Calculated properties

## monoclinic HfNb2O8Zr (Cm)
r2SCAN+rVV10 results
mean density of states in a window of roughly ±0.4 eV centred on E_F: 0.130 states/eV per atom

## tetragonal AlNi12Sb3 (P4/mmm), in the Ni12AlAs3 lattice
r2SCAN+rVV10 results
mean density of states in a window of roughly ±0.4 eV centred on E_F: 0.572 states/eV per atom

## trigonal Mn4NbW (P-3m1), (0001) plane strained biaxially by +3%
PBEsol results
remark: doubtful: the average over energy may be far from the value at the Fermi level itself, and can even change the other way
mean density of states in a window of roughly ±0.4 eV centred on E_F: 1.448 states/eV per atom

## monoclinic MnNi2 (C2/m), +2.25% [010] uniaxial strain, lateral dimensions fixed
N12 results
mean density of states in a window of roughly ±0.4 eV centred on E_F: 1.220 states/eV per atom
maximum spin magnetic moment on a single atom: 3.006 μ_B

## orthorhombic CoC4N2H4I2 (Cmmm)
SOGGA11 results
mean density of states in a window of roughly ±0.4 eV centred on E_F: 0.180 states/eV per atom
spin polarization around the Fermi energy: 56.15 %
maximum spin magnetic moment on a single atom: 0.857 μ_B

## orthorhombic NiO (Pca21), in the SnO lattice
rev-vdW-DF2+SOC results
mean density of states in a window of roughly ±0.4 eV centred on E_F: 0.995 states/eV per atom

## tetragonal RhTi4Zn (P4/nmm), P = 16 GPa
r2SCAN results
mean density of states in a window of roughly ±0.4 eV centred on E_F: 0.589 states/eV per atom

## Cu4O3 (I41/amd), -1.5% uniaxial strain along [100]
r2SCAN results
mean density of states in a window of roughly ±0.4 eV centred on E_F: 0.169 states/eV per atom
spin polarization around the Fermi energy: -8.51 %
maximum spin magnetic moment on a single atom: 0.629 μ_B
strain energy: 1.140 meV per atom
uniaxial stress σ (positive in tension): -2.069 GPa
experiment: unstrained Cu4O3 (I41/amd): ordered moment 0.46 μB (single crystal, for Cu, single-crystal neutron diffraction)